Simulation summary

ordered Mg0.4Cd0.6S [R-3m] was studied in DD-PBE0, where its computed minimum vertical band gap equals 2.444 eV.

Within DD-PBE0, MgZn2S3 [Pmn21] is found to have a computed minimum vertical band gap of 3.936 eV.

Within hybrid DFT (HSE06), Al2SiTe [I-42d] is found to have a computed minimum vertical band gap of 1.591 eV and a harmonic mean of the directional hole effective masses of 0.262 m_e.

Zn2PBr [I-42d] (-0.5% uniaxial strain along [001]) was studied in hybrid DFT (HSE06), where its computed minimum vertical band gap equals 2.892 eV.

Within TASK, InSbGeTe4 [R3m] (+1% biaxial strain in the (0001) plane) is found to have a computed minimum vertical band gap of 0.944 eV.

Within hybrid DFT (HSE06), K2TeO4 [I-42m] is found to have a computed minimum vertical band gap of 4.936 eV.

LiInSe2 [P-4m2] was studied in r2SCAN50, where its computed minimum vertical band gap equals 4.771 eV. As measured, LiInSe2 (Pna21) has a band gap of 2.83 eV (298 K).

Within DFT (r2SCAN), ZnHg2SSe2 [Cmc21] (on the lattice of CdHg2SSe2) (remark: doubtful: the gap is so narrow that the bands may be crossed or inverted) is found to have a computed minimum vertical band gap of 0.049 eV.

wurtzite BeTe [P63mc] (at 4 GPa) was studied in DD-r2SCANH, where its computed minimum vertical band gap equals 3.999 eV. In experiments on BeTe (F-43m) at ambient pressure, the smallest direct gap is 4.1 eV (298 K).

HfThF8 [I-4m2] was studied in hybrid DFT (HSE06), where its computed minimum vertical band gap equals 9.293 eV.

B2 BaTe (at 6 GPa) was studied in WC, where its computed minimum vertical band gap equals 0.560 eV.

Al5As4Sb [I-4] (+0.8% uniaxial strain along [001]) was studied in DFT (r2SCAN), where its computed minimum vertical band gap equals 2.044 eV.

InGa2BP4 [R3m] was studied in optB88-vdW, where its computed minimum vertical band gap equals 0.266 eV.

ordered Ge0.5Si0.5C [P-6m2] (at 1.5 GPa) was studied in HSE06+D3(BJ), where its computed minimum vertical band gap equals 2.355 eV.

Within DFT (r2SCAN), Ca2Sn [Fm-3m] (on the lattice of Ca2Ge) is found to have a computed minimum vertical band gap of 0.771 eV. Experiment gives unstrained Ca2Sn (Pnma) a band gap of 0.9 eV (298 K, from conductivity slope or optical absorption edge, not stated which).

Y2AlGaW2O12 [P-3] (on the lattice of Sc2AlGaW2O12) was studied in mBEEF, where its computed minimum vertical band gap equals 3.710 eV.

Y2S2Se [Immm] was studied in WC, where its computed minimum vertical band gap equals 2.083 eV.

Ba3SrTa2O9 [P-3m1] (-1% biaxial strain in the (0001) plane) was studied in HSE12s, where its computed minimum vertical band gap equals 5.341 eV.

MgBi2 [I4122] was studied in DFT (r2SCAN), where its computed minimum vertical band gap equals 0.538 eV.

ordered Mg0.125Cd0.875S [P3m1] was studied in DFT (r2SCAN), where its computed minimum vertical band gap equals 1.881 eV.

BaSrSn2N4 [I-4] was studied in DSH+SOC, where its computed minimum vertical band gap equals 2.692 eV.

Within DFT-PBEsol, RbCuCl2 [P4/nmm] is found to have a computed minimum vertical band gap of 1.821 eV.

NaN3 [I4/mcm] was studied in HISS+SOC, where its computed minimum vertical band gap equals 5.477 eV.

In3PAsBi [Imm2] was studied in r2SCAN50, where its computed minimum vertical band gap equals 1.625 eV.

Within hybrid DFT (HSE06), In2GaN3 [P-3m1] (at 10 GPa) is found to have a computed minimum vertical band gap of 2.115 eV.

Within HISS, InGaAl3P5 [R3m] is found to have a computed minimum vertical band gap of 2.579 eV.

Within evGW0@r2SCAN, AlTaO4 [I41md] is found to have a computed minimum vertical band gap of 4.863 eV.

ordered In0.5Al0.5N [Pmn21] (-1.6% uniaxial strain along [010]) was studied in hybrid DFT (HSE06), where its computed minimum vertical band gap equals 2.294 eV. In experiments on In0.5Al0.5N (alloy, wurtzite, P63mc), the optical gap is 2.56 eV (film, sputtered on sapphire, degenerate n-type 10^20-10^21 cm-3, Burstein-Moss shifted).

Ba3Y4O9 [R-3] was studied in DFT (r2SCAN), where its computed minimum vertical band gap equals 4.173 eV. Experimentally, Ba3Y4O9 (R3) has a band gap of 5.59 eV (powder, diffuse reflectance).

ordered Ba0.5Sr0.5O [P4/mmm] was studied in r2SCAN+D3(BJ)-ATM, where its computed minimum vertical band gap equals 2.609 eV.

cubic ZnS was studied in QSGW, where its computed minimum vertical band gap equals 4.153 eV. In experiments on it, the band gap is 3.6 eV (β, 0 K).

SrHfF6 [Fm-3m] (on the lattice of CaHfF6) was studied in DFT-PBEsol, where its computed minimum vertical band gap equals 7.588 eV.